DFT results

DFT (PBE) run on Cd3SSe2 (100) surface in No. 44, 6.5 Å thick film finished: electron affinity (EA) = 4.19 eV
r²SCAN+rVV10 run on indium monoselenide (InSe) in No. 160, 2D sheet, number of layers: 1 finished: electron affinity (EA) = 4.23 eV [lab value: InSe (layered, R3m): electron affinity 4.45 eV (few layers)]
DFT (PBEsol) run on tungsten disulphide (WS2), neutral S_W in a sheet, calculated in a cell of 36 atoms finished: electron affinity (EA) = 4.84 eV
HSE06@PBE run on orthorhombic germanium monosulfide in No. 62, 2D sheet, thickness of 4 layers finished: electron affinity (EA) = 3.31 eV [lab value: GeS (Pnma): electron affinity 4.11 eV (photoemission ionisation energy minus band gap)]
DFT (r2SCAN) run on BN, Sn substituting for B in a sheet, 1 in 16 (remark: doubtful) finished: electron affinity (EA) = 4.51 eV
hybrid DFT (HSE06) run on Be3ZnS2Se2 (11-20) surface in No. 160, 5.4 Å thick film finished: electron affinity (EA) = 3.84 eV
DFT (PBE) run on monoclinic Ga2S3 in Cc, (010) surface, 6.6 Å film finished: electron affinity (EA) = 4.14 eV
PBE+D3(BJ) run on WMoTe4 in No. 8, 2D sheet, number of layers: 1 finished: electron affinity (EA) = 3.58 eV
BLYP run on InAlN2 (110) surface in No. 122, 4.9 Å thick film finished: electron affinity (EA) = 4.01 eV
rev-vdW-DF2 run on SnCdSSe in No. 160, 2D sheet, thickness of 2 layers (remark: doubtful) finished: electron affinity (EA) = 4.64 eV
DFT (PBE) run on ScAlO3 in R3c, (11-20) surface, 7.6 Å film finished: electron affinity (EA) = 2.81 eV
r²SCAN+D3(BJ)+SOC run on La2YScO6 (010) surface in No. 8, 7.5 Å thick film finished: electron affinity (EA) = 0.92 eV